orthorhombic lithium gold sulfide (LiAuS) (space group Cmme, no. 67) by r²SCAN+rVV10 → cell volume per atom 18.7 Å^3/atom [experimental value: LiAuS (Fddd): volume = 18.69 Å³/atom (153 K, diffraction)]
tetragonal Ba-Zn-Sn compound BaZnSn (space group P4/nmm, no. 129) by r²SCAN → ρ_calc 5.82 g/cc, atomization energy per atom 2.85 eV/atom, Fermi-level density of states 0.164 per eV per atom